First-principles data

formula & space group & system & theory & remark & result & measured \\
\hline
LaYTa₂O₈ & P2 & (001) plane strained biaxially by +1.6% & DFT (PBE) & - & atomic volume 14 Å³/atom & - \\
cubic barium zirconate & - & uniaxial ε_[111] = +1%, ε⊥ = 0 & DFT (PBE) & - & mean nearest-neighbor separation 2.299 Å; shortest Ba–neighbor distance in the first coordination shell 2.995 Å; first-shell Ba bond distance (max.) 3.015 Å & - \\
Nb2CN & Pmm2 & -1% biaxial strain in the (100) plane & SevenNet-l3i5 (machine-learned potential) & - & E(ε) − E(0) 3.869 meV/atom; mean in-plane normal stress in the tension-positive convention -5.450 GPa & - \\
Li3SbO4 & Pmn21 & - & MACE-MPA-0 (machine-learned potential) & - & atomic volume 12 Å³/atom & Li3SbO4 (P2/c): volume = 9.49 Å³/atom (293 K, diffraction) \\
PdAuSn₈ & C222 & +1.6% biaxial (010) strain at constant perpendicular cell length & PET-MAD-S 1.6 (machine-learned potential) & - & E(ε) − E(0) 4.609 meV/atom; mean in-plane normal stress in the tension-positive convention 1.788 GPa & - \\
Ba₂CaMoO₆ & Fm-3m & - & DFT (PBEsol) & - & computed Eg^dir 2.073 eV & - \\
trigonal GST & - & (0001) plane strained biaxially by -2% & HSE06 hybrid DFT & - & computed energy band gap 0.3 eV & unstrained Ge2Sb2Te5 (hexagonal, P-3m1): optical gap = 0.5 eV \\
L1₀-ordered AuAg & - & - & DFT (PBE) & - & a 2.910 Å; unit cell dimension c 4.212 Å; ρ 14.20 g/cm^3; mean nearest-neighbor separation 2.910 Å; shortest Ag–neighbor distance in the first coordination shell 2.910 Å; first-shell Ag bond distance (max.) 2.944 Å & - \\
B₄PAsSb₂ & P3m1 & - & DFT (PBEsol) & - & E_form 0.2 eV/atom & - \\
ordered Ga₀.₅Al₀.₅N & P3m1 & P3m1-ordered, unlike-pair fraction 50% & HSE06 hybrid DFT & - & computed energy band gap 4.0 eV & - \\
ordered Mg₁.₅Zn₁.₅P₂ & P-43m & - & revPBE & doubtful: it includes the strain energy of another functional's geometry & E_form -0.3 eV/atom & - \\
Na6AsBi & P-6m2 & - & PET-MAD-S 1.6 (machine-learned potential) & - & atomic volume 28 Å³/atom & - \\
ordered Ta₀.₅Nb₀.₅Co₃ & P4/mmm & (100) plane strained biaxially by -1.2% & SevenNet-0 (machine-learned potential) & - & E(ε) − E(0) 2.435 meV/atom; mean in-plane normal stress in the tension-positive convention -2.787 GPa & - \\
ordered Mg₀.₂₅Cd₀.₅Zn₀.₂₅Te & Pm & under 3 GPa & DFT (PBEsol) & - & atomic volume 30 Å³/atom & - \\
RbScCuN₂ & P-4m2 & - & DFT (PBEsol) & - & near-Fermi-level density of states (DOS, window half-width ≈ 0.2 eV) 0.609 states/eV per atom; spin polarisation in the vicinity of the Fermi level 16.59 %; largest local magnetic moment (spin contribution) 0.160 μB & - \\
CoPd₂NiGe₄ & Pm & -1.5% biaxial (001) strain at constant perpendicular cell length & DFT (PBE) & - & mean nearest-neighbor separation 2.391 Å; shortest Pd–neighbor distance in the first coordination shell 2.453 Å; first-shell Pd bond distance (max.) 2.909 Å & - \\
MoReS₃Se & - & isolated sheet & rVV10 & - & near-Fermi-level density of states (DOS, window half-width ≈ 0.2 eV) 0.562 states/eV per atom & - \\
alpha-silicon nitride & P31c & (0001) plane strained biaxially by +2.4% & GFN1-xTB (tight binding) & - & E(ε) − E(0) 14.05 meV/atom; mean in-plane normal stress in the tension-positive convention 8.151 GPa & - \\
CaFe₂TiO₆ & R3 & - & TPSS & - & computed Eg^dir 0.915 eV & - \\
tungsten disulfide & - & isolated sheet & SCAN & - & conduction band minimum below the vacuum level 4.1 eV & - \\
HfSnSe₂Te₂ & Pm & (100) plane strained biaxially by +1.2% & r2SCAN+D3(BJ) & - & first-shell Te bond distance (max.) 2.961 Å; out-of-plane strain ε⊥ for the (100) orientation -0.975 % & - \\
TiGe & P4/nmm & - & DFT (PBEsol) & - & atomic volume 16 Å³/atom & - \\
MoFeGe & P-62m & - & DFT (PBEsol) & not the ground state & E_form -0.1 eV/atom & - \\
NbS₂Cl₂ & C2/m & -3.6% [001] uniaxial strain & HSE06@PBE & - & computed Eg^dir 2.240 eV & - \\
α-aluminum phosphate & - & -2.4% biaxial (11-20) strain at constant perpendicular cell length & r2SCAN meta-GGA & doubtful & mean nearest-neighbor separation 1.558 Å & - \\
niobium pentoxide & Pbam & constrained to the V₂O₅ lattice & DFT (PBEsol) & - & mean nearest-neighbor separation 1.842 Å; Nb-site bond length averaged over the 4 nearest neighbours 1.866 Å & - \\
CaPbTi₂O₆ & Imm2 & - & rSCAN & doubtful: it includes the strain energy of another functional's geometry & E_form -3.0 eV/atom & - \\
ordered Sc₀.₅Ga₀.₅N & R-3m & - & DFT (PBEsol) & - & lowest q = 0 optical phonon frequency ν_opt (minus sign if imaginary) 134.1 1/cm; mean electronic dielectric constant ε∞ 8.990 & - \\
WMo7N8 & Cm & -3% biaxial strain in the (010) plane & DFT (PBE) & - & near-Fermi-level density of states (DOS, window half-width ≈ 0.4 eV) 0.404 states/eV per atom; E(ε) − E(0) 40.50 meV/atom; mean in-plane normal stress in the tension-positive convention -20.87 GPa & - \\
ordered Sc₀.₈In₀.₂N & R-3m & (0001) plane strained biaxially by +1% & DFT-LDA & - & a 3.204 Å; unit cell dimension c 38.31 Å; ρ 5.332 g/cm^3; mean nearest-neighbor separation 2.237 Å; shortest N–neighbor distance in the first coordination shell 2.216 Å; first-shell N bond distance (max.) 2.293 Å & - \\
rutile SnO2 & P42/mnm & at 5 GPa & PBE0 & - & computed energy band gap 3.7 eV & SnO2 (P42/mnm): band gap = 3.6 eV (n-type) \\
GaSb4As5 & Cm & - & optB88-vdW & doubtful & electron band mass 0.32 m_0 & - \\